formula	symmetry	case	measured	theory	volume [Å³ per atom]
zinc silicon phosphide	P4̄m2, No. 115	-	-	GGA-PBEsol	19
NbS	P-6m2	-	volume 15.55 Å³/atom (diffraction)	GGA-PBEsol	15
La₃SSe₂Te₃Tl₃	Cm, No. 8	-	-	r²SCAN	35
alpha-germanium nitride	-	+3.6% isotropic strain within the (112̄0) plane	-	GGA-PBEsol	13
BInNP	R3m, No. 160	under 10 GPa pressure	-	HSEsol	13
Cd₂MgSe₄Zn	R3m, No. 160	-	-	HSE03	27
MoSc₂W	P4mm, No. 99	-	-	GGA-PBEsol	19
Sn2GeSi	Pmm2	-1.5% uniaxial strain along [010]	-	GFN1-xTB (tight binding)	28
N₄Sc₄Ti	I4/m, No. 87	-	-	GGA-PBEsol	12
Ba₄MgSe₅	R3̄m, No. 166	-	-	HSE	33
GaSnZn₅	P4/mmm, No. 123	-	-	r²SCAN+SOC	18
Rb4Li4Te3Se	I4mm	-	-	HSE	31
GeTiV	I4/mmm, No. 139	-	-	rev-vdW-DF2	15
titanium aluminide	Pnma, No. 62	-	-	PET-OMAD-S (machine-learned potential)	16
Hf2TiRu3Al6	Imm2	-	-	GGA-PBEsol	15
Ge₃Si₄Sn	Pm, No. 6	-	-	HISS+SOC	22